First-principles data

At the HSE06 level, a sheet of NbW2S3Te3 (Cm) (2 layers) shows a calculated band gap of 0.00 eV.
At the GGA-PBEsol level, AuPd8 (I4/mmm) shows a calculated band gap of 0.00 eV.
At the HSE06 level, Pt2B (Pnnm) shows a calculated band gap of 0.00 eV.
At the HSE06 level, the Mn3P(0 0 1) surface (Cmcm) (film thickness 8.6 Å) (remark: not the ground state) shows a calculated band gap of 0.00 eV. In experiments on bulk Mn3P (I-4), the band gap is 0 eV (a metal, no gap).